| formula | space group | system | functional | remark | result | experimental value |
|---|---|---|---|---|---|---|
| AlNi₃O₆ | P-3m1 | - | r2SCAN | the magnetic order is undecided | magnetization M 0.25 Bohr magnetons per atom | - |
| Ca₂K₂Si₂O₇ | C2/m | - | HSE06 | - | computed minimum direct band gap 5.26 eV | - |
| In₂Ag₂Sr (111) surface | Pnma | - | r2SCAN | - | surface energy σ 0.77 J m-2 | - |
| Al₂Pd₁₃ | C2/m | - | PBEsol | - | B0 199 GPa | - |
| AlCr₃B₄ | Pmmm | - | r2SCAN | - | B0 223 GPa | - |
| Au₂Pd₅Th | I4/mmm | - | r2SCAN | - | calculated density 13.89 g/cm³; energy above the convex hull of competing phases -3 meV per atom; E_coh 4.74 eV per atom; electronic density of states at the Fermi level N(EF) 0.21 per eV per atom | - |
| Ni₄VGe (001) surface | C2/m | - | r2SCAN | - | surface energy σ 1.88 J m-2 | - |
| CuIrB (110) surface | Fdd2 | - | the study of adsorption in HSE06 (starting from r²SCAN's structures) | - | HSE06 adsorption energy of H -0.62 eV; HSE06 adsorption energy of S -1.376 eV; E_ads(H) − E_ads(S) (HSE06) 0.75 eV | - |
| PrAsO₃ | P2₁/m | - | r2SCAN | 4f moments left out | magnetization M 0.00 Bohr magnetons per atom | - |
| IrHf₂N₂ | I4/mmm | - | r2SCAN | - | largest atomic magnetic moment 1.13 μB; magnetization 0.00 T; unsigned degree of spin polarisation at EF 0.00 %; E(lowest non-FM order) − E(FM) -4 meV per magnetic atom | - |
| PbBa₂GeO₅ (100) surface | P2₁ | - | r2SCAN | - | surface energy σ 0.53 J m-2 | - |
| LiPt2 | Fd-3m | (311) surface | r2SCAN | - | surface energy σ 1.46 J m-2 | - |
| Zr2CuSi2 | C2/m | (10-1) surface | r²SCAN+rVV10 | - | WF 3.89 eV | - |
| Cu₂₃Lu₆ | Fm-3m | - | r²SCAN, from the Fermi surface | - | direction-averaged plasma frequency 3.93 eV | - |
| Zn₃Nb₃C | Fd-3m | - | r2SCAN | - | calculated density 8.04 g/cm³; energy above the convex hull of competing phases -32 meV per atom; E_coh 4.89 eV per atom; electronic density of states at the Fermi level N(EF) 0.33 per eV per atom | - |
| AgMg2GaTe4 | I-42m | P on Te's site | r²SCAN+rVV10, against HSE06's band edges | - | acceptor ionization energy 0.57 eV; ionisation energy of the defect's deepest level with respect to the closer band edge 0.57 eV | - |
| AlZnLa | C2/m | - | r2SCAN | - | calculated density 5.55 g/cm³; energy above the convex hull of competing phases 2 meV per atom; E_coh 3.48 eV per atom; electronic density of states at the Fermi level N(EF) 0.36 per eV per atom | - |
| MoCuO₄-III | P-1 | - | r2SCAN | - | magnetization M 0.00 Bohr magnetons per atom | - |
| UCu4Si2 | Pnnm | - | r2SCAN | - | calculated density 8.86 g/cm³; energy above the convex hull of competing phases 65 meV per atom; E_coh 4.58 eV per atom; electronic density of states at the Fermi level N(EF) 0.44 per eV per atom | - |
| bismite (Bi₂O₃) | - | Co_{Bi} | the study of a defect (r²SCAN, against HSE06's band edges) | - | formation energy of the defect with the Fermi level at mid-gap, under growth conditions that favour it 1.58 eV | - |
| In₇PtSe₂₀ | P1 | - | HSE06 | - | computed Eg 1.21 eV | - |
| double perovskite WMgCa₂O₆ | - | - | HSE06 | - | computed minimum direct band gap 5.05 eV; computed energy gap including spin-orbit interaction 4.88 eV; calculated density 5.52 g/cm³; energy above the convex hull of competing phases -7 meV per atom | - |
| columbite-type Nb₂MgO₆ | - | - | HSE06 | - | computed Eg 5.20 eV | optical gap = 4.2 eV (single crystal, 15 K, optical absorption edge) |
| NeV₈C₆ | Immm | non-spin-polarized | r2SCAN | - | calculated density 5.51 g/cm³; E_coh 5.69 eV per atom; electronic density of states at the Fermi level N(EF) 0.523 per eV per atom | - |